Simulation summary

24R-SiC (space group R3m) (+0.75% biaxial strain in the (0001) plane) was studied in DFT (PBEsol), where its lattice strain Δd/d0 of the (0001) planes equals -0.156 %.
Mo3SnS5Se3 (space group P3m1) was studied in rVV10 (remark: doubtful: the gap is so narrow that the bands may be crossed or inverted), where its theoretical bandgap equals 0.12 eV.
Within DFT-LDA, Pb2ZrNbO6 (space group #123) (external pressure of 8 GPa) is found to have a near-Fermi-level density of states (DOS, window half-width ≈ 0.2 eV) of 0.400 states/eV per atom.
ordered W0.5Mo0.5N (space group #25) ((100) in-plane biaxial strain of -3%) was studied in DFT (r2SCAN), where its ΔE vs. the undeformed cell equals 46.47 meV per atom and its ⟨σ∥⟩ (tension positive) equals -25.40 GPa.
Within PBE+D3(BJ), ordered MoS1.5Se0.5 (space group #156) (+1.2% [11-20] uniaxial strain) is found to have an atomic volume of 18.0 Å3/atom.
Within DFT (r2SCAN), Pb2ZrSnO6 (space group #38) (remark: doubtful: it includes the strain energy of another functional's geometry) is found to have an E_f of -2.23 eV atom⁻¹.
Li2CuClBr2 (space group P3m1) was studied in rSCAN, where its theoretical bandgap equals 2.31 eV.
Within DFT (r2SCAN), ordered Hf0.25Zr0.75N (space group #12) (-1% [100] uniaxial strain) is found to have a maximum distance from Zr to its first-shell neighbors of 2.316 Å and a mean transverse normal strain of 0.291 %.
Within optB88-vdW, Ga2SeS (space group P-6m2) (+1% uniaxial strain along [1-100]) is found to have a mh* (harmonic average over directions) of 0.270 m_e.
Within MACE-MPA-0 (machine-learned potential), ZrCrNbN3 (space group #44) is found to have a lowest ω_opt(Γ) (< 0 if imaginary) of 55.95 1/cm.
Within DFT (PBE), MgPb2SSe2 (space group #164) is found to have a lowest ω_opt(Γ) (< 0 if imaginary) of 45.46 1/cm.
InGe (space group #216) was studied in DFT (r2SCAN), where its atomic volume equals 29.0 Å3/atom.
SrSnHf2O6 (space group #123) (external pressure of 6 GPa) was studied in HSE06@PBE, where its theoretical smallest valence-to-conduction band gap at the same k-point equals 4.170 eV.
Within DFT (PBE), Sc2GeSiO7 (space group Cm) (+1.5% shear strain between [010] and [001]) is found to have an electron effective mass of 2.38 m_e.
ordered In0.75Al0.25As (space group #6) was studied in DFT (r2SCAN), where its atomic volume equals 26.9 Å3/atom.
A free-standing 2D crystal of ordered InSe0.5S0.5 (+1.2% in-plane biaxial strain) was studied in HSE06@PBE, where its theoretical bandgap equals 2.33 eV.
Experiment gives SiO2 (rutile (stishovite), P42/mnm) at ambient pressure a highest zone-centre phonon of 967 cm⁻¹ (Raman scattering). Within DFT (PBEsol), stishovite (SiO2) (external pressure of 8 GPa) (remark: without LO-TO splitting) is found to have an ω_max(Γ) of 959 1/cm.
ZrReSe3Te (space group #156) (external pressure of 6 GPa) was studied in r2SCAN+D3(BJ), where its near-Fermi-level density of states (DOS, window half-width ≈ 0.2 eV) equals 0.621 states/eV per atom.
Experimentally, BaMnSb2 (I4/mmm) has an ordered moment of 3.95 μB (for Mn, at 4 K, by neutron diffraction, on a single crystal). Within DFT (PBEsol), BaMnSb2 (space group I4/mmm) (-1.2% biaxial strain in the (100) plane) is found to have a max. atomic spin moment ms of 3.594 μ_B, a ΔE vs. the undeformed cell of 2.017 meV per atom and a ⟨σ∥⟩ (tension positive) of -0.930 GPa.
Measurements on AlN (F-43m) find a highest zone-centre phonon of 646 cm⁻¹ (film, infrared spectroscopic ellipsometry). AlN (space group F-43m) (+0.8% biaxial strain in the (001) plane) was studied in DFT (r2SCAN) (remark: without LO-TO splitting), where its ω_max(Γ) equals 659 1/cm.
When WN (P-6m2) is measured, the volume is 10.23 Å³/atom (diffraction). Within CHGNet 0.3.0 (machine-learned potential), WC-type WN is found to have an atomic volume of 10.4 Å3/atom.
hexagonal Rb3Bi (space group P63/mmc) was studied in PET-MAD-S 1.6 (machine-learned potential), where its atomic volume equals 49.3 Å3/atom.
GaVSi2 (space group #160) was studied in DFT-LDA, where its E_f equals 0.16 eV atom⁻¹.
Within DFT (r2SCAN), Sr2AlNbO6 (space group #123) (remark: doubtful) is found to have an electron effective mass of 0.44 m_e.
Measurements on WO3 (P21/c) find a volume of 13.24 Å³/atom (diffraction). ReO3-type WO3 was studied in DFT (PBEsol) (remark: doubtful: two programs disagree under PBEsol), where its atomic volume equals 13.8 Å3/atom.
Within EAM (force field), WMo2Pt6 (space group #12) (remark: without LO-TO splitting) is found to have an ω_max(Γ) of 172 1/cm.
Within DFT (PBE), AgInBi (space group #44) is found to have a near-Fermi-level density of states (DOS, window half-width ≈ 0.2 eV) of 0.418 states/eV per atom and a mean magnitude of the group velocity on the Fermi surface of 9.985 10⁵ m/s.
Within revTPSS, a sheet of ScSbSeTe2 (remark: doubtful) is found to have an electron affinity of 4.92 eV.
Within DFT-LDA, ordered MnGa0.5Al0.5 (space group #47) (spin polarisation off) (remark: doubtful: it includes the strain energy of another functional's geometry) is found to have an energy referenced to the solution from a ferromagnetic initial guess of 148.5 meV per Mn atom.
Sc2InAlO6 (space group #146) ((0001) in-plane biaxial strain of -1%) was studied in DFT (PBEsol), where its electron effective mass equals 0.52 m_e.
SnSi6Ge7 (space group C2) (+0.5% biaxial strain in the (100) plane) was studied in DFT (PBEsol), where its ΔE vs. the undeformed cell equals 0.510 meV per atom and its ⟨σ∥⟩ (tension positive) equals 0.733 GPa.
CsCl-type NbRu was studied in DFT (PBEsol) (remark: without LO-TO splitting), where its ω_max(Γ) equals 134 1/cm.